Computed values

[DFT (PBEsol)] ordered InP₀.₄As₀.₆ (Cm), neutral As vacancy (site 1 of 3), 30-atom cell: mean outward shift of the defect site's first shell of neighbours = -0.326 Å, largest shift of a host atom = 0.424 Å
[DFT (PBE)] SbCrO3 (R32): net magnetic moment = 0.60 μB per atom
[DFT (PBEsol)] ScNbC2 (R-3m): density of states at the Fermi level = 0.161 states/eV per atom, mean Fermi velocity = 5.484 10⁵ m/s
[PW91] ordered Cd₀.₅Zn₀.₅S (112̄0) surface (R3m), 7.9 Å film: surface energy = 0.41 J/m²
[DFT (PBE)] MoCoSi (110) surface (F4̄3m), 9.8 Å film: net magnetic moment = 0.00 μB per atom
[PBEsol+D3] Si₅C₃ (Pm): density of states within about 0.4 eV of the Fermi level = 0.140 states/eV per atom
[WC] TiAl (P-3m1), (10-10) surface, 10.2 Å film: density of states within about 0.2 eV of the Fermi level = 1.009 states/eV per atom
[HSE06 hybrid DFT] TiBrCl (100) surface (P4/nmm), 4.6 Å film: largest spin moment on one atom = 1.603 μB
[DFT (PBEsol)] Hf2CSn MAX phase (P63/mmc), neutral Hf vacancy, 32-atom cell: mean outward shift of the defect site's first shell of neighbours = 0.094 Å, largest shift of a host atom = 0.094 Å
[PET-OMat-S (machine-learned potential)] CoAuSi₂ (Pmn2₁), neutral Au vacancy, 32-atom cell, from the pure elements: formation energy = 0.13 eV
[DFT (PBE)] ordered Si₀.₇₅Ge₀.₂₅O₂ (C2): mean electron effective mass = 0.62 electron masses
[PET-OMat-S (machine-learned potential)] ordered InSe₀.₅S₀.₅ (Pmn2₁) (remark: without LO-TO splitting): highest zone-center phonon frequency = 294 cm⁻¹
[DFT (PBEsol)] Hf₂Ti₄C₃N₃ (Cm): formation energy = -1.44 eV per atom
[r2SCAN meta-GGA] ordered Sn₀.₂₅Ge₀.₃₇₅Si₀.₃₇₅ (Pm), neutral Ge-on-Sn antisite (site 1 of 2), 32-atom cell: density of states within about 0.4 eV of the Fermi level = 0.054 states/eV per atom
[rev-vdW-DF2] ZnSiPAs (R3m), In incorporated on the Zn sublattice, 1 in 7: density of states within about 0.4 eV of the Fermi level = 0.268 states/eV per atom
[HSE06@PBE] ordered Mg₀.₅Hg₀.₅Se (112̄0) surface (R3m), 10.7 Å film: calculated smallest direct gap = 1.905 eV
[DFT (PBEsol)] PtCuAl2 (P21), (100) surface, 4.7 Å film: surface energy = 1.26 J/m²
[AM05] TiSi, (010) film, about 8 Å thick, with Ta for the outermost Ti: density of states within about 0.2 eV of the Fermi level = 0.704 states/eV per atom
[optB88-vdW] ZrTaN₂ (101̄0) surface (P3̄m1), 5.2 Å film (remark: doubtful: it includes the strain energy of another functional's geometry): surface energy = 1.96 J/m²
[r2SCAN meta-GGA] In (001) surface (I4/mmm), 11.2 Å film (remark: doubtful): density of states within about 0.2 eV of the Fermi level = 0.478 states/eV per atom
[PBE+D2] ordered AlP₀.₅As₀.₅ (112̄0) surface (P3m1), 7.9 Å film: calculated band gap = 1.83 eV
[DFT (PBE)] rhombohedral AlF₃: density = 3.000 g/cm³, mean distance to the nearest neighbour = 1.822 Å, lattice constant a = 5.053 Å, lattice constant c = 12.61 Å, mean distance from Al to its 6 nearest neighbours = 1.822 Å [experiment: density = 3.1 g/cm³ (trigonal), a = 4.931, c = 12.446 Å (powder X-ray diffraction)]
[r2SCAN meta-GGA] SnGe (P63mc) (remark: doubtful): density of states within about 0.2 eV of the Fermi level = 0.013 states/eV per atom
[DFT (PBE)] YInSi₂O₇ (C2): mean electron effective mass = 0.47 electron masses
[SevenNet-l3i5+D3(BJ) (machine-learned potential)] As2Se3 (P21/c): formation energy = -0.10 eV per atom [experiment: formation enthalpy = -102.5 kJ/mol (monoclinic, 298.15 K)]
[optB88-vdW] LiC6 (P6/mmm), (10-10) surface, 7.5 Å film: density of states within about 0.2 eV of the Fermi level = 0.305 states/eV per atom
[DFT-LDA] ordered In₀.₈Al₀.₂P₀.₆As₀.₄ (R3m): mean electron effective mass = 0.04 electron masses
[r2SCAN meta-GGA] Nb7MoN8 (Pmm2), neutral Nb vacancy (site 2 of 5), 32-atom cell: density of states within about 0.4 eV of the Fermi level = 0.277 states/eV per atom
[SevenNet-l3i5 (machine-learned potential)] Cs₂ZrPAs (010) surface (Immm), 10.7 Å film: surface energy = 0.33 J/m²
[DFT (PBEsol)] SnPbS2 (P4/mmm), Bi substituting for Pb, 1 in 8 (remark: doubtful): substitution energy = 0.71 eV
[PBE+D3(BJ)] HfSTe (P3m1), sheet, 4 layers: mean distance to the nearest neighbour = 2.652 Å, height between the outermost atoms = 21.98 Å, mean spacing of the layers = 6.247 Å
[DFT (PBEsol)] Al₂CS (112̄0) surface (R3m), 5.1 Å film: work function = 3.67 eV